At the r2SCAN level, In$_4$GaP$_3$As$_2$ (Imm2, orthorhombic) (+2% (001) biaxial strain, out-of-plane dimension fixed) shows a computed electronic band gap of 0.43 eV.
According to HSE06, In$_2$Al$_5$As$_6$Sb (R3m, rhombohedral) (under uniaxial strain of -0.75% in the [1$\bar{1}$00] direction) has a computed electronic band gap of 0.33 eV.
As measured, unstrained AgInO2 (3-layer polytype, R-3m) has a band gap of 2.1 eV (powder, diffuse reflectance). According to M06-SX, delafossite AgInO$_2$ (R$\bar{3}$m, rhombohedral) (-3% (11$\bar{2}$0) biaxial strain) has a computed electronic band gap of 2.07 eV.
At the HSE06 level, Pt$_4$MgGa$_5$ (Cm, monoclinic) shows a computed electronic band gap of 0.00 eV.